Compound  Space group  Case  Functional  Average volume per atom [Å³/atom]  lab value
rocksalt ScSb  Fm-3m  -  revTPSS  24.9  volume 25.14 Å³/atom (diffraction)
orthorhombic BaGe  Cmcm  -  PBE  33.8  volume 32.45 Å³/atom (diffraction)
tetragonal TaP  I41md  -  PET-OMAD-S (machine-learned potential)  15.5  -
hexagonal CuCaN  P63/mmc  -  PET-MAD-S 1.6 (machine-learned potential)  13.4  -
WC-type ZrS  -  -  PBEsol  17.3  ZrS (P4/nmm): volume 19.88 Å³/atom (diffraction)
beta-HGaO2  -  -  PET-OMat-S (machine-learned potential)  8.3  HGaO2 (Pnma): volume 8.19 Å³/atom (diffraction)
cristobalite-type BPO4  I-4  +0.5% biaxial strain in the (001) plane  PET-OMat-S (machine-learned potential)  11.1  unstrained BPO4 (I-4): volume 10.38 Å³/atom (diffraction)
CsRbF2  P4/mmm  -  LDA  22.6  -
NaTl-type AlLi  -  -  PBE+D3(BJ)  15.1  -
AlB2-type ZrB2  -  -  SevenNet-0 (machine-learned potential)  10.4  volume 10.18 Å³/atom (diffraction)
NbP  I41md  at 3 GPa  PBEsol  15.3  -
rhombohedral ordered Ga0.5Al0.5N  R-3m  -  PBE  9.2  -
Ag3Rh  Pm-3m  -  PBEsol  15.8  -
trigonal Al2Zr3HfC2  P3m1  -  LDA  16.5  -
rocksalt SrTe  Fm-3m  -  SevenNet-l3i5+D3(BJ) (machine-learned potential)  36.3  -
cubic SrF2  Fm-3m  at 20 GPa  PBE  13.8  SrF2 (Fm-3m) at ambient pressure: volume 15.54 Å³/atom (diffraction)
Si  -  at 4 GPa  SCC-DFTB (tight binding)  19.6  Si (Fd-3m) at ambient pressure: volume 20.02 Å³/atom (298 K, diffraction)
orthorhombic SrSi  Cmcm  -  PBE  27.9  volume 27.64 Å³/atom (diffraction)
hexagonal CdLaGe  P63mc  -  r2SCAN  25.8  -
HfRuPtSi2  I-4m2  -  PET-OMAD-S (machine-learned potential)  15.2  -
ZnO  -  -  PBEsol  11.8  volume 11.90 Å³/atom (293 K, diffraction)
Ge3C  P-4m2  -  PBEsol  16.8  -
trigonal Mg2CaN2  P-3m1  under biaxial strain of -2.4% in the (0001) plane  PET-OMat-S+D3(BJ) (machine-learned potential)  12.5  -
tetragonal ordered Ge0.5Si0.5C  P-4m2  -  PBEsol  11.1  -